Computed values

| formula | space group | system | expt. | functional | average volume per atom [Å³ per atom] |
|---|---|---|---|---|---|
| platinum trifluoride | No. 167 | - | - | AM05 | 14.4 |
| LiK2BiI6 | R3 | - | - | WC | 40.3 |
| ZrNbV4 | No. 216 | uniaxially strained by -1% along [111] | - | r2SCAN | 15.7 |
| GeSi7 | Pmm2 | +3% uniaxial strain along [001] | - | r2SCAN | 20.7 |
| MgHg3ZnS5 | No. 160 | - | - | PBEsol | 23.5 |
| Ta3Ga | No. 223 | - | - | PBEsol | 16.9 |
| Ba2STe | P4/mmm | - | - | vdW-DF3-opt1 | 37.5 |
| Au2Cu3 | No. 166 | - | - | LAK | 16.1 |
| MgScNS | No. 123 | - | - | LDA | 13.9 |
| cubic CaHfF6 | - | - | - | HSE06 | 19.3 |
| NiPtAu2 | No. 10 | - | - | EAM (force field) | 15.0 |
| germanium carbide | No. 136 | - | - | GFN1-xTB (tight binding) | 13.1 |
| VZnSe2 | No. 115 | - | - | rVV10 | 23.0 |
| wurtzite-kesterite copper zinc silicon sulfide | - | - | Cu2ZnSiS4 (Pmn21): volume 18.26 Å³/atom (296 K, diffraction) | LDA | 17.1 |
| YScNi4Ga2 | No. 187 | - | - | SOGGA | 14.8 |
| Ti2Ni3 | C2/m | - | - | r2SCAN+rVV10 | 12.4 |
| Mg2Ni | C2/m | - | Mg2Ni (P6222): volume 17.17 Å³/atom (diffraction) | r2SCAN | 16.4 |
| B3AlAsSb3 | R3m | - | - | PBEsol | 19.1 |
| Rb2AuF | No. 166 | - | - | r2SCAN | 30.3 |
| MgCd3O4 | P-43m | -1.5% uniaxial strain along [110] | - | MACE-MPA-0+D3(BJ) (machine-learned potential) | 15.2 |
| BaAu2SiTe4 | No. 23 | - | - | MACE-MPA-0 (machine-learned potential) | 34.5 |
| Ti6FeRuRh4 | No. 139 | - | - | PBEsol | 14.1 |
| SrSn2TeS2 | C2 | - | - | MACE-MPA-0 (machine-learned potential) | 28.9 |
| tetragonal silicon disulfide | No. 122 | uniaxially strained by +1% along [100] | unstrained SiS2 (I-42d): volume 21.34 Å³/atom (diffraction) | r2SCAN | 22.4 |